- Fe4PrSi2 (space group Cmmm, orthorhombic): GGA-PBE rigidity modulus 77.2 GPa, Young's modulus (Y) 185 GPa
- BiCaKI6 (space group P312, trigonal): vdW-DF-cx calculated energy gap 2.14 eV
- wurtzite-derived Zn2SbN3: r²SCAN calculated energy gap 0.65 eV [measured: Zn2SbN3 (alloy, P63mc): band gap 1.55 eV (film, 4.25 K, near-band-edge photoluminescence)]
- MoSrO4 (space group I41/amd, tetragonal): r²SCAN rigidity modulus 22.7 GPa, Young's modulus (Y) 61 GPa [measured: MoSrO4 (I41/a): shear modulus 33.4 GPa (Hill average from single-crystal elastic constants, ultrasonic pulse), Young's modulus 87 GPa]
- BaSrI4 (space group Pm): r2SCAN+rVV10 volume per atom 44.8 Å³/atom
- Zr2Te3Cl4 (space group Cm, monoclinic): r2SCAN+D4 mass density 4.52 g cm⁻³
- BaNa4P2 (space group R-3m, rhombohedral), gap: HSE06, wavelength: 589, thickness: 500: r2SCAN with independent particles and HSE06's gap, where absorption reaches 1 per μm photon energy at which the absorption coefficient reaches 1 μm⁻¹ 1.63 eV
- Hf2CN (space group Fd-3m, cubic): r²SCAN net magnetic moment μ 0.00 μB/atom
- CuTi2 (space group I4/mmm, tetragonal): r²SCAN mass density 5.80 g cm⁻³, formation energy ΔEcp relative to the most competing phases -21 meV atom⁻¹, energy of cohesion 4.54 eV per atom, density of states at the Fermi level 0.45 per eV per atom
- NaSbTeSe (space group Pm, monoclinic): r2SCAN+rVV10 calculated direct band gap 0.38 eV
- VRhSn (space group F-43m): r²SCAN volume per atom 18.1 Å³/atom
- Ni3Co2Se5 (space group C2): r²SCAN mass density 5.70 g cm⁻³, energy of cohesion 3.85 eV per atom, density of states at the Fermi level 0.205 per eV per atom
- ZrPt (space group Cm), no spin: r²SCAN mass density 12.42 g cm⁻³, energy of cohesion 6.89 eV per atom, density of states at the Fermi level 0.384 per eV per atom
- Ni2GdB2 (space group C2/c, monoclinic): r²SCAN volume per atom 12.2 Å³/atom
- VLiSiO5 (space group C2, monoclinic): r2SCAN+U enthalpy of formation -2.59 eV per atom
- GaAgPd2 (space group I4/mmm, tetragonal): r²SCAN net magnetic moment μ 0.00 μB/atom
- GdCsS2 (space group P63/mmc, hexagonal): GGA-PBE enthalpy of formation -1.85 eV per atom
- Mg2BN2Br (space group C2/c): HSE calculated energy gap 4.61 eV
- SrLiSb (space group F-43m, cubic): HSE calculated direct band gap 2.47 eV
- In8RhSc2 (space group P4/mmm, tetragonal): r²SCAN rigidity modulus 30 GPa, Young's modulus (Y) 79 GPa
- TiCaSiO5 (space group Cmme, orthorhombic): r²SCAN volume per atom 13.3 Å³/atom [measured: TiCaSiO5 (P21/c): volume 11.52 Å³/atom (diffraction)]
- AlScCO (space group R-3m, rhombohedral): r2SCAN+D4 volume per atom 11.5 Å³/atom [measured: volume 11.55 Å³/atom (293 K, diffraction)]
- B2H5Cl (space group P21, monoclinic): HSE calculated energy gap 6.64 eV
- Ni2Mg3O6 (space group C2, monoclinic): r²SCAN maximum local magnetic moment 1.59 Bohr magnetons, μ_0M_s 0.00 T, energy change from FM to the most stable non-FM ordering -83 meV per magnetic atom
- LiZnPS4 (space group P-42c), ion: Li, by: interstitial: the learned potential PET-MAD (on structures that it relaxed and DFT didn't) migration energy of interstitial lithium from a machine-learned potential 0.32 eV, Em (Li_i, 3D, MLIP) 0.77 eV
- NbZrTe2I2 (space group Imm2, orthorhombic): r2SCAN+rVV10 volume per atom 30.9 Å³/atom
- Mo2SnF8 (space group Cm, monoclinic): r2SCAN+U mass density 3.83 g cm⁻³, formation energy ΔEcp relative to the most competing phases 23 meV atom⁻¹
- MoCrCl6 (space group R-3, rhombohedral): GGA-PBE volume per atom 22.3 Å³/atom
- inverse spinel Fe2CuO4 (space group Imma, orthorhombic): HSE volume per atom 10.6 Å³/atom
- GaNa3TeO6 (space group C2, monoclinic): r²SCAN mass density 4.71 g cm⁻³, formation energy ΔEcp relative to the most competing phases 33 meV atom⁻¹, energy of cohesion 4.03 eV per atom
- AgCs2TeBr6 (space group I4/mmm, tetragonal): r2SCAN+rVV10 maximum local magnetic moment 0.26 Bohr magnetons, μ_0M_s 0.00 T, absolute DOS spin polarization at EF 0.0 %, energy change from FM to the most stable non-FM ordering -40 meV per magnetic atom
- FeO2 (space group Pbca, orthorhombic): r2SCAN+U enthalpy of formation -1.09 eV per atom